formula  symmetry  case  observed  theory  remark  result
KLaSn$_2$O$_6$ (potassium lanthanum tin oxide)  Pmm2  -  -  r²SCAN  -  conduction-band effective mass 0.24 mₑ
ZrTiS$_4$ (zirconium titanium sulfide)  P4/nbm  -  -  GLLB-SC  -  calculated smallest valence-to-conduction band gap at the same k-point 1.075 eV
Pb2CGe  P-6m2  -  -  r²SCAN  doubtful: the k-mesh, or the interpolation on it, may be too coarse  DOS near E$_F$ (about ±0.2 eV) 0.819 states/eV per atom; Fermi-surface average of v$_F$ 4.637 10⁵ m/s
Sn$_2$GeGa  Cm  -  -  PBE+D3  -  DOS near E$_F$ (about ±0.2 eV) 0.479 states/eV per atom; Fermi-surface average of v$_F$ 8.884 10⁵ m/s; shear modulus (VRH average) 19.06 GPa; Hill-averaged Young's modulus 51.19 GPa; Voigt-Reuss-Hill Poisson ratio ν$_{VRH}$ 0.343; longitudinal acoustic velocity (polycrystalline average) 3.454 km s⁻¹
Hf$_3$S$_4$Se$_2$  -  freestanding sheet, +1% uniaxial strain in its plane, at right angles to a shortest lattice vector  -  SevenNet-0 (machine-learned potential)  -  E$_{strain}$ 0.685 meV per atom; 2D uniaxial stress σ (positive in tension) 0.560 N/m
4H-ZnS  P63mc  +1.5% biaxial strain in the (0001) plane, other dimensions held  unstrained ZnS (4H, P63mc): band gap = 3.85 eV  r2SCANh  -  calculated band gap E$_g$ 3.38 eV
NbRu2Al  Fm-3m  -  -  GGA-PBEsol  -  DOS near E$_F$ (about ±0.2 eV) 0.081 states/eV per atom
Si$_3$N$_4$ (trisilicon tetranitride)  P6$_3$/m  at 15 GPa, started as P63/m  Si3N4 (P63/m) at ambient pressure: volume = 10.39 Å³/atom (150 K, diffraction)  r²SCAN  -  volume per atom 9.9 A^3/atom
CuBiO$_2$ (copper bismuth oxide)  Immm  -2.25% biaxial strain in the (010) plane  -  r²SCAN  -  lattice parameter a 3.902 Å; b lattice parameter 5.990 Å; cell length c 10.94 Å; crystal density 7.911 g cm⁻³; mean NN distance 1.900 Å; shortest center-to-vertex distance in the O coordination polyhedron 1.804 Å
WMoS$_4$ (tungsten molybdenum sulfide)  -  freestanding sheet, +1.5% biaxial strain in its plane  -  PET-MAD-S 1.6 (machine-learned potential)  -  E$_{strain}$ 7.668 meV per atom; average in-plane stress (tensile positive) 2.687 N/m
Ta2S5  Cmmm  -  -  r²SCAN  -  ΔH$_f$ -0.78 eV/atom
AgCuCl$_2$ (silver copper chloride)  R3m  -  -  PET-OMAD-S (machine-learned potential)  -  volume per atom 21.3 A^3/atom
GeSi$_3$  Imm2  +1.5% biaxial strain in the (010) plane  -  r²SCAN  -  volume per atom 21.2 A^3/atom
MgCd2HgS4  P1  -  -  GGA-PBEsol  -  lattice parameter a 4.118 Å; b lattice parameter 7.084 Å; cell length c 7.840 Å; crystal density 4.919 g cm⁻³; mean NN distance 2.491 Å
BAlAsSb  R3m  -  -  GGA-PBE  -  ΔH$_f$ 0.03 eV/atom
elpasolite K$_2$LiScF$_6$  -  at 6 GPa  -  GGA-PBE  doubtful  reciprocal of the direction-averaged inverse hole effective mass 2.828 mₑ
AuS (gold monosulfide)  Fm-3m  -  -  MACE-MPA-0 (machine-learned potential)  -  elastic-constant Debye temperature T$_D$ 197.5 K
TiF$_2$Cl$_2$  Cmmm  +0.5% biaxial strain in the (010) plane  -  CHGNet 0.3.0+D3(BJ) (machine-learned potential)  -  E$_{strain}$ 0.426 meV per atom; average in-plane stress (σ$_{xx}$ + σ$_{yy}$)/2 (tensile > 0) 0.591 GPa
HfZr2Nb2N5  R3m  +1.6% biaxial strain in the (0001) plane  -  MACE-MPA-0 (machine-learned potential)  -  E$_{strain}$ 6.117 meV per atom; average in-plane stress (σ$_{xx}$ + σ$_{yy}$)/2 (tensile > 0) 5.222 GPa
cubic gallium(III) arsenide  -  +1.5% biaxial strain in the (001) plane  unstrained GaAs (F-43m): density = 5.32 g/cm³ (semi-insulating)  r²SCAN  -  crystal density 5.192 g cm⁻³; mean NN distance 2.468 Å; shortest center-to-vertex distance in the Ga coordination polyhedron 2.468 Å; longest Ga bond length in the first coordination shell 2.468 Å; out-of-plane strain normal to (001) -1.289 %
In$_3$P$_2$As  Cm  -  -  GFN1-xTB (tight binding)  -  elastic-constant Debye temperature T$_D$ 234.3 K
ScTaO4  P-4m2  -  -  GW (G₀W₀@PBE)  -  calculated smallest valence-to-conduction band gap at the same k-point 4.227 eV
CdMgSSe  R3m  -  -  MACE-MPA-0+D3(BJ) (machine-learned potential)  -  elastic tensor component C$_{44}$ 12.01 GPa
ScInN$_2$ (scandium indium nitride)  R-3m  -3.6% biaxial strain in the (0001) plane  -  PET-OMat-S (machine-learned potential)  -  lowest optical phonon frequency at Γ (imaginary shown as negative) 138.4 cm-1
Pb$_2$HfTiO$_6$ (lead hafnium titanium oxide)  Amm2  -  -  PBE+U  -  conduction-band effective mass 0.30 mₑ
FeInAsS  P4/nmm  -  -  GGA-PBE  -  DOS near E$_F$ (about ±0.2 eV) 0.675 states/eV per atom; spin polarization ratio near the Fermi energy -62.03 %; largest on-site spin moment 2.877 Bohr magnetons
TiMoN$_2$ (titanium molybdenum nitride)  P-6m2  -  -  optB88-vdW  -  DOS near E$_F$ (about ±0.2 eV) 0.601 states/eV per atom; Fermi-surface average of v$_F$ 2.447 10⁵ m/s
LaYTa$_2$O$_8$ (lanthanum yttrium tantalum oxide)  P2  +1.6% uniaxial strain along [001]  -  GGA-PBEsol  -  longest Y bond length in the first coordination shell 2.546 Å; mean transverse normal strain -0.537 %
HfSnO$_4$ (hafnium tin oxide)  P-3m1  -1% biaxial strain in the (0001) plane  -  PBE+D3(BJ)  -  volume per atom 13.6 A^3/atom
SnCdZn$_4$O$_6$ (tin cadmium zinc oxide)  Cm  -  -  GGA-PBE  -  ΔH$_f$ -1.23 eV/atom
Al$_4$Se$_3$Te$_3$  P2/m  -1% biaxial strain in the (001) plane  -  PBE+D3(BJ)  -  longest Se bond length in the first coordination shell 2.827 Å; out-of-plane strain normal to (001) 0.572 %
YIn$_2$N$_3$ (yttrium indium nitride)  C2/c  -  -  GGA-PBEsol  -  calculated smallest valence-to-conduction band gap at the same k-point 1.102 eV